Calculations on trigonal ZnHfF$_{6}$ [P$\bar{3}$1c] with DFT-PBEsol yield a cell volume per atom of 14 Å3/atom.
Calculations on monoclinic BaSr$_{3}$Au$_{4}$Si$_{4}$ [C2/m] with DFT-PBEsol yield an average DOS within approximately ±0.4 eV of the Fermi level of 0.632 states/eV per atom.
Calculations on tetragonal Sc$_{2}$FeGaC [P4/mmm] with DFT-PBEsol (remark: without LO-TO splitting) yield a maximum zone-center phonon frequency (no LO-TO splitting) of 804 1/cm.
With MACE-MPA-0 (machine-learned potential), we obtain for rhombohedral Sc$_{4}$IrNi$_{2}$Zn [R$\bar{3}$m] (under uniaxial strain of -0.5% in the [1$\bar{1}$00] direction) a strain energy of 0.164 meV per atom and a σ (uniaxial, tension positive) of -0.626 GPa.
With DFT-PBEsol, we obtain for ScIn2GaN4 [Cmmm] a cell volume per atom of 12 Å3/atom.
With MACE-MPA-0 (machine-learned potential), we obtain for Sc5Au3 [P4/mmm] a VRH shear modulus G of 27.83 GPa, an aggregate Young's modulus Y (VRH) of 71.56 GPa, an elastic constant C$_{11}$ of 102.2 GPa, an elastic constant C$_{12}$ of 50.17 GPa, an elastic constant C$_{13}$ of 45.16 GPa and an elastic constant C$_{33}$ of 53.10 GPa.
Calculations on orthorhombic KCaSn$_{2}$O$_{6}$ [Cmmm] with SevenNet-0 (machine-learned potential) yield a formation energy of -1.8 eV/atom.
Calculations on orthorhombic ScInS$_{3}$ [Cmc2$_{1}$] with r²SCAN+D3(BJ) yield a median of the energy distribution of optical transitions of 5.416 eV.
Calculations on orthorhombic In$_{5}$BiSe$_{4}$ [Immm] with PET-OMat-S (machine-learned potential) yield a bulk modulus B$_{0}$ of 42 GPa.
With DFT-r2SCAN, we obtain for cubic IrRhZnAl [F$\bar{4}$3m] a calculated energy band gap of 0.0 eV.
With MS0, we obtain for tetragonal MoCo$_{2}$Ti [I4/mmm] (under an applied pressure of 10 GPa) a calculated energy band gap of 0.0 eV.
Calculations on cubic BaSrScTiO$_{6}$ [F$\bar{4}$3m] with MS-B86bl yield a cell volume per atom of 14 Å3/atom.
Calculations on monoclinic C$_{10}$H$_{16}$N$_{4}$O$_{4}$ [P2$_{1}$/c] with r²SCAN+D3(BJ) (remark: without LO-TO splitting) yield a maximum zone-center phonon frequency (no LO-TO splitting) of 3232 1/cm.
With DFT-r2SCAN, we obtain for TiAg3 [P4/nmm] a calculated energy band gap of 0.0 eV.
Calculations on CoAg7 [Fm-3m] (on the lattice of CoPd7) with DFT-HSE06 yield a net magnetic moment μ of 0.3 Bohr magnetons per atom.
Calculations on trigonal Sc$_{2}$HfN$_{3}$ [P$\bar{3}$m1] with DFT-r2SCAN yield a cell volume per atom of 11 Å3/atom.
With rSCAN, we obtain for trigonal CsRbZnFeH$_{6}$ [P3m1] a calculated E$_{g}$^dir of 1.891 eV.
With DFT-HSE06, we obtain for tetragonal SrMoFeP$_{2}$ [I$\bar{4}$m2] a calculated energy band gap of 0.0 eV.
Calculations on hcp Al [P6$_{3}$/mmc] with EAM (force field) yield a bulk modulus B$_{0}$ of 81 GPa. Experimentally, Al (Fm-3m) has a bulk modulus of 75 GPa (293 K).
Calculations on Ta7Pd6 [R-3m] (on the lattice of Ta7Ni6) with DFT (LDA) yield an average DOS within approximately ±0.4 eV of the Fermi level of 0.753 states/eV per atom.
With DFT-r2SCAN, we obtain for tetragonal Sr$_{4}$Au$_{3}$Sb [I4/mmm] a frequency of the lowest Γ-point optical mode (negative values denote imaginary frequencies) of 34.74 1/cm.
Calculations on NbO [Pm-3m] with DFT-HSE06 yield a cell volume per atom of 12 Å3/atom. In experiments on it, the volume is 12.44 Å³/atom (diffraction).
Calculations on cubic NbAg$_{3}$ [Fm$\bar{3}$m] with WC yield an average DOS within approximately ±0.2 eV of the Fermi level of 0.438 states/eV per atom and an average Fermi velocity of 3.958 10⁵ m/s.
With PET-OMat-S (machine-learned potential), we obtain for Zn4Hg2S5Se [P3m1] a bulk modulus B$_{0}$ of 58 GPa.